Formula	Space group	Case	Theory	Remark	Result	expt.
WSeTe	-	sheet	PBEsol	-	average in-plane Young's modulus Y2D 110.8 N/m	-
tantalum nitride (TaN)	-	slab cut parallel to the (10-10) plane, t ≈ 7 Å, outermost Ta atoms replaced with Ru	revPBE	-	vacuum work function 4.40 eV	-
monoclinic ZrPtSe4	P2/m, monoclinic	-	r2SCAN	doubtful: it includes the strain energy of another functional's geometry	formation energy from the elements -0.89 eV atom⁻¹	-
rhombohedral CeLaTeI2	R3m, rhombohedral	2D sheet, number of layers: 2	PBE+D3(BJ)	-	vacuum work function 3.81 eV	-
Sc2Ni2In	P4/mbm	neutral Ni vacancy, 30-atom cell, from the pure elements	PBEsol	-	energy of formation 0.88 eV	-
sinoite (disilicon dinitride oxide)	-	(010) facet, 11.0-Å-thick slab	PBEsol	-	ionisation energy 6.62 eV	-
rock-salt indium arsenide	Fm-3m, cubic	-	PET-OMat-S (machine-learned potential)	-	volume per atom 23.8 Å^3/atom	InAs (F-43m): volume 27.79 Å³/atom (diffraction)
cubic MgCu2	Fd-3m, cubic	neutral V_Cu, supercell of 24 atoms	r2SCAN	-	avg. 1NN radial relaxation around the defect (+ outward, − inward) -0.043 Å; displacement d_max of the most displaced host atom 0.043 Å	-
CdSnSb2	-	slab cut parallel to the (11-20) plane, roughly 7 angstroms thick, using the ordered phase's crystallographic axes, outermost antimony atoms replaced by phosphorus	PBEsol	doubtful: the k-mesh, or the interpolation on it, may be too coarse	DOS within ~0.2 eV of EF 0.483 states/eV per atom	-
SnGe4	I-4m2	-	vdW-DF2	-	DOS within ~0.4 eV of EF 0.163 states/eV per atom	-
TiCoSi	Pnma	(001) surface, 10.4 Å film	RPBE	-	vacuum work function 3.61 eV	-
orthorhombic MoSeTe	Pmma, orthorhombic	-	PET-OMAD-S+D3(BJ) (machine-learned potential)	-	bulk modulus 68 GPa	-